{"formula": "BrLuMoO4", "sg": "P-1, #2", "case": "uniaxial [001] strain of +1.6%, laterally clamped", "xc": "DFT-r2SCAN", "lowest zone-center optical phonon frequency (negative if imaginary) [cm⁻¹]": 52.71}
{"formula": "tetradymite-type Sb2SeTe2", "case": "shear strain of +4.5% between the [1-100] and [0001] directions", "xc": "DFT (LDA)", "calculated E_gap [eV]": 0.00, "measured": "unstrained Sb2SeTe2 (R-3m): band gap = 0.34 eV (296 K, optical transmission)"}
{"formula": "Hf2O", "sg": "P42/mnm", "xc": "optB88-vdW+U", "density of electronic states g(E) within roughly 0.2 eV on either side of the Fermi level [states/eV per atom]": 0.440}
{"formula": "Ga7InSb8", "sg": "F-43m, #216", "xc": "DFT-r2SCAN", "crystal density [g/cm3]": 5.528, "avg. NN distance rNN [angstrom]": 2.667, "unit cell dimension a [angstrom]": 12.37, "mean separation ⟨d⟩ between indium and its 4 closest neighbors [angstrom]": 2.770, "mean separation ⟨d⟩ between gallium and its 4 closest neighbors [angstrom]": 2.667}
{"formula": "O2Sr", "sg": "C2/c, #15", "case": "pressurized to 2.5 GPa", "xc": "PET-OMAD-S (machine-learned potential)", "average κL at room temperature [W/(m·K)]": 5.330, "Tr(κL)/3 at room temperature with zero isotopic mass variance [W/(m·K)]": 5.341}
{"formula": "InPdSn", "sg": "F-43m, #216", "xc": "rev-vdW-DF2", "V/N [Å^3/atom]": 22.4}
{"formula": "Br4Cl2Rb2Zr", "sg": "C2/m, #12", "case": "[010] axis strained uniaxially by -1%", "xc": "DFT-r2SCAN", "remark": "without LO-TO splitting", "maximum zone-center phonon frequency (no LO-TO splitting) [cm⁻¹]": 303}
{"formula": "PtS3SeSn", "sg": "Cm, #8", "case": "[001] axis strained uniaxially by +1%", "xc": "HSE06+D3(BJ)", "lowest zone-center optical phonon frequency (negative if imaginary) [cm⁻¹]": 94.18}